Computed values

Q: What does HSE06 hybrid DFT give for AlInTaZr (space group P4mm, #99)?
A: The volume is 19 Å^3/atom.

Task: estimate the DFT (PBEsol) result for AlHfNiPd (space group F-43m, #216).
Answer: volume 15 Å^3/atom

Task: estimate the r2SCAN meta-GGA result for Pt2Ag (space group P-3m1).
Answer: volume 16 Å^3/atom

Task: estimate the MACE-MPA-0 (machine-learned potential) result for CoCrGa (space group I4mm, #107).
Answer: volume 12 Å^3/atom

Q: What does BLYP give for hexagonal yttria (space group P-3m1, #164)?
A: The volume is 14 Å^3/atom.
Experiment gives Y2O3 (Ia-3) a volume of 14.87 Å³/atom (diffraction).

Task: estimate the PET-OMAD-S (machine-learned potential) result for TlInSn2Bi2 (space group Pm) (1 + 1 superlattice).
Answer: volume 28 Å^3/atom

Q: What does r2SCAN+rVV10 give for Bi2Se3Sn2Te3 (space group Pm, #6) (1 + 1 superlattice)?
A: The volume is 30 Å^3/atom.

Q: What does r2SCAN meta-GGA give for As2BaIn4P2Sr3 (space group I4mm, #107) (1 + 1 superlattice)?
A: The volume is 31 Å^3/atom.

Task: estimate the PET-MAD-S 1.6 (machine-learned potential) result for AsBSi2 (space group I-42d, #122).
Answer: volume 16 Å^3/atom

Q: What does HSE06 hybrid DFT give for SSeSn3Te (space group Imm2, #44)?
A: The volume is 29 Å^3/atom.

Q: What does SevenNet-l3i5 (machine-learned potential) give for delafossite CoCuO2?
A: The volume is 11 Å^3/atom.
Experiment gives CoCuO2 (R-3m) a volume of 10.05 Å³/atom (diffraction).

Task: estimate the r2SCAN meta-GGA result for CLu3Pb (space group Pm-3m, #221).
Answer: volume 22 Å^3/atom

Task: estimate the DFT (PBEsol) result for AlFe2Ti (space group Fm-3m, #225).
Answer: volume 12 Å^3/atom

Q: What does r2SCAN meta-GGA give for Sc3Zr (space group P21/m, #11)?
A: The volume is 24 Å^3/atom.

Q: What does DFT (PBEsol) give for NbWFe2Co8 (space group P-4m2) (1 + 1 superlattice)?
A: The volume is 11 Å^3/atom.

Task: estimate the r2SCAN+D3(BJ) result for PdSeTe (space group P-3m1, #164) (2 + 2 superlattice).
Answer: volume 22 Å^3/atom

Q: What does OFR2 give for B2 rhodium aluminide?
A: The volume is 13 Å^3/atom.

Q: What does SevenNet-0 (machine-learned potential) give for LaScAl4 (space group Pmma) (2 + 2 superlattice)?
A: The volume is 20 Å^3/atom.

Q: What does DFT (PBEsol) give for AsGa2Sb (space group P3m1, #156) (2 + 2 superlattice)?
A: The volume is 26 Å^3/atom.

Task: estimate the HSE06 hybrid DFT result for Au2Li2SSe (space group Amm2, #38) (1 + 1 superlattice).
Answer: volume 24 Å^3/atom

Q: What does PET-OMat-S (machine-learned potential) give for Ag3In (space group I4/mmm, #139)?
A: The volume is 19 Å^3/atom.
Experiment gives Ag3In (Pm-3m) a volume of 17.79 Å³/atom (diffraction).

Q: What does r2SCAN meta-GGA give for BaScN3 (space group Pm-3m)?
A: The volume is 16 Å^3/atom.

Task: estimate the r2SCAN-L result for Ge3MoSiW (space group Cm, #8) (2 + 2 superlattice).
Answer: volume 15 Å^3/atom

Task: estimate the SevenNet-l3i5 (machine-learned potential) result for zircon-type CrLuO4.
Answer: volume 13 Å^3/atom
When CrLuO4 (I41/amd) is measured, the volume is 12.76 Å³/atom (diffraction).